Mg2GaSbN4 in Pmn21 by Boltzmann equation in the hybrid HSE06 → fractional contribution of the wave-like channel to κph at T = 300 K (BTE, HSE06 force constants) 0.32 %, κL,max/κL,min at 300 K (HSE06, BTE) 1.53, lattice contribution to the thermal conductivity at 300 K, minimized over direction (Boltzmann equation, HSE06 hybrid functional) 50.40 W/m·K, mean relative phonon linewidth at 300 K (BTE, HSE06) 0.43 %, average lattice thermal conductivity at 300 K from the Boltzmann transport equation (HSE06) 63.40 W/m·K, isotropically averaged κph for 20 nm grains at 300 K at the HSE06 level 8.7 W/m·K
TaMoB2 in Amm2 by r2SCAN meta-GGA → V/N 10.8 Å^3/atom
milotaite (PdSbSe) by r2SCAN meta-GGA → V/N 21.7 Å^3/atom; vs observed: volume 21.02 Å³/atom (diffraction)
1T-HfTe₂ in P3̄m1 by r2SCAN+rVV10 → theoretical density 7.78 g/cm^3, energy above the convex hull of competing phases -125 meV/atom, cohesion energy 4.88 eV atom⁻¹, total DOS at the Fermi energy 0.12 per eV per atom
Ca₅Ga₂As₆ in Pbam by r2SCAN meta-GGA → calculated Kane energy parameter of the lowest vertical band-to-band transition 0.01 eV
orthorhombic YPdAl by r2SCAN meta-GGA → rigidity modulus 33 GPa, Young's modulus E 89 GPa
Na₈Cd in I4/mmm, (310) face by r2SCAN+rVV10 → surface energy σ 0.31 J/m2
Sr₂Bi₃Nb₃O₁₄ in P1̄ by Meep, on r2SCAN with the gap of HSE06 → wire-grid polarisation extinction ratio for 365 nm light 0.1 dB, wire-grid polarizer transmittance at 365 nm 96 %
Ba₃Mo₂O₉ in C2/c by HSE06 hybrid DFT → calculated band-gap energy 4.10 eV
stannite-type Cu₂ZnSiTe₄ by a fit to the RPA's screening (on r2SCAN's bands) → reciprocal screening length 1.18 Å⁻¹
ordered MgTe₀.₂₅Se₀.₅S₀.₂₅ in P4̄m2 by r2SCAN meta-GGA → net magnetization 0.00 Bohr magnetons per atom
huntite-type ErAl₃(BO₃)₄, (314̄2) face by r2SCAN meta-GGA → surface energy σ 1.45 J/m2